Simulation summary

Within DFT-LDA, In3GaP4 (Pm) is found to have a calculated band gap of 0.4 eV. In experiments on In0.75Ga0.25P (P63mc), the band gap is 1.6 eV (nanostructure, 10 K, photoluminescence assigned to band-to-band emission). Sc2Te3 (R-3m) was studied in HSE, where its calculated band gap equals 0.8 eV. TaNbSe8 (P422) was studied in LDA (VWN), where its calculated band gap equals 0.0 eV. A 2D sheet of Si3H (P-3m1) (1L) was studied in HSE06@PBE, where its calculated band gap equals 1.5 eV.